First-principles data

We ran PBEsol on Ni6GeSi (P4/mmm) (+2% biaxial strain parallel to (001)) and found that its lattice constant a is 3.564 Å, its lattice constant c is 6.839 Å, its density is 8.658 g/cm³, its mean distance to the nearest neighbour is 2.454 Å, its shortest distance from Si to its first shell of neighbours is 2.438 Å and its longest distance from Si to its first shell of neighbours is 2.520 Å.
We ran PBEsol on willemite-II Si3N4 (I-43d) (under uniaxial strain of +2% in the [111] direction) and found that its lattice constant a is 6.483 Å, its density is 3.421 g/cm³, its mean distance to the nearest neighbour is 1.748 Å, its shortest distance from N to its first shell of neighbours is 1.746 Å, its longest distance from N to its first shell of neighbours is 1.762 Å and its mean transverse strain is -0.361 %. In experiments on unstrained Si3N4 (phase not stated), the density is 3.2 g/cm³ (fiber).
When ZrTiO4 (I-4m2) (-1.6% biaxial strain parallel to (001)) is calculated with PBE, the lattice constant a is 3.857 Å, the lattice constant c is 10.49 Å, the density is 4.322 g/cm³, the mean distance to the nearest neighbour is 1.991 Å, the shortest distance from Zr to its first shell of neighbours is 2.026 Å and the longest distance from Zr to its first shell of neighbours is 2.211 Å. When unstrained ZrTiO4 (orthorhombic, Pbcn) is measured, the density is 5.15 g/cm³ (theoretical density from unit cell).
We ran PBEsol on NaBi (P4/mmm) (pressure: 1.5 GPa) and found that its lattice constant a is 3.362 Å, its lattice constant c is 4.710 Å, its density is 7.237 g/cm³, its mean distance to the nearest neighbour is 3.346 Å, its shortest distance from Na to its first shell of neighbours is 3.346 Å and its longest distance from Na to its first shell of neighbours is 3.362 Å. In experiments on NaBi (L1_0, P4/mmm) at ambient pressure, a = 4.9 Å (face-centred tetragonal cell). In experiments on NaBi (P4/mmm) at ambient pressure, the density is 6.65 g/cm³ (X-ray).
When a sheet of NbWTe4 (+2% uniaxial strain along a shortest lattice vector) is calculated with LDA, the lattice constant a is 3.582 Å, the lattice constant b is 6.054 Å, the mean distance to the nearest neighbour is 2.718 Å, the height between the outermost atoms is 3.802 Å, the shortest distance from W to its first shell of neighbours is 2.691 Å and the longest distance from W to its first shell of neighbours is 2.735 Å.
When HfZrW2N4O4 (Cm) is calculated with PBEsol, the lattice constant a is 13.12 Å, the lattice constant b is 3.896 Å, the lattice constant c is 6.757 Å, the density is 7.618 g/cm³, the mean distance to the nearest neighbour is 1.936 Å and the β of the conventional cell is 107.1 °.
We ran PBEsol on Hf2Zr3C5 (R-3m) and found that its lattice constant a is 3.285 Å, its lattice constant c is 40.22 Å, its density is 9.155 g/cm³, its mean distance to the nearest neighbour is 2.318 Å, its shortest distance from C to its first shell of neighbours is 2.309 Å and its longest distance from C to its first shell of neighbours is 2.333 Å.
We ran PBE on Nb2AlC MAX phase (-3% biaxial strain parallel to (11-20)) and found that its lattice constant a is 3.065 Å, its lattice constant c is 13.52 Å, its density is 6.615 g/cm³, its mean distance to the nearest neighbour is 2.309 Å, its shortest distance from Al to its first shell of neighbours is 2.801 Å and its longest distance from Al to its first shell of neighbours is 3.190 Å. When unstrained Nb2AlC (P63/mmc) is measured, a = 3.107, c = 13.888 Å (polycrystal, aluminium-poor samples) and the density is 6.5 g/cm³ (theoretical density from lattice parameters).
We ran PBE+D3(BJ) on TiSn2S3Se3 (P3m1) and found that its lattice constant a is 3.659 Å, its lattice constant c is 17.60 Å, its density is 5.032 g/cm³ and its mean distance to the nearest neighbour is 2.578 Å.
When Sr6Mn2Mo3O18 (P1) is calculated with PBE+U, the lattice constant a is 5.603 Å, the lattice constant b is 5.640 Å and the lattice constant c is 13.99 Å.
We ran PBE on LiFe6Ge3Si (R3m) (-1.2% uniaxial strain along [0001]) and found that its lattice constant a is 5.003 Å, its lattice constant c is 19.11 Å, its density is 7.071 g/cm³, its mean distance to the nearest neighbour is 2.426 Å, its shortest distance from Li to its first shell of neighbours is 2.431 Å and its longest distance from Li to its first shell of neighbours is 2.433 Å.
When RbCd4As3 (R-3m) (+1% biaxial strain parallel to (0001)) is calculated with PBE, the lattice constant a is 4.607 Å, the lattice constant c is 37.35 Å, the density is 5.514 g/cm³, the mean distance to the nearest neighbour is 2.831 Å, the shortest distance from As to its first shell of neighbours is 2.679 Å and the longest distance from As to its first shell of neighbours is 3.221 Å. Experimentally, unstrained RbCd4As3 (R-3m) has a = 4.475, c = 36.946 Å (200 K, diffraction).
When Ca2FeAl2O6 (P1) is calculated with PBE+U, the lattice constant a is 5.318 Å, the lattice constant b is 5.520 Å and the lattice constant c is 9.956 Å.
When MgCdSn2O6 (Pmn2_1) (+1.5% biaxial strain parallel to (001)) is calculated with PBEsol, the lattice constant a is 7.948 Å, the lattice constant b is 5.608 Å, the lattice constant c is 5.302 Å, the density is 6.607 g/cm³, the mean distance to the nearest neighbour is 2.091 Å and the shortest distance from O to its first shell of neighbours is 2.053 Å.
We ran PBEsol on Pd5Al3 (Pbam) (-3% biaxial strain parallel to (010)) and found that its lattice constant a is 5.197 Å, its lattice constant b is 10.82 Å, its lattice constant c is 3.895 Å, its density is 9.298 g/cm³, its mean distance to the nearest neighbour is 2.525 Å and its shortest distance from Pd to its first shell of neighbours is 2.477 Å. When Pd5Al3 (Pbam) is measured, a = 5.35, b = 10.41, c = 4.03 Å (diffraction, on the paper's own axes). When unstrained Pd5Al3 (Pbam) is measured, the density is 9.073 g/cm³ (X-ray).
When Ca2NF (P-3m1) is calculated with r2SCAN, the lattice constant a is 3.451 Å, the lattice constant c is 6.084 Å, the density is 2.994 g/cm³ and the mean distance to the nearest neighbour is 2.445 Å.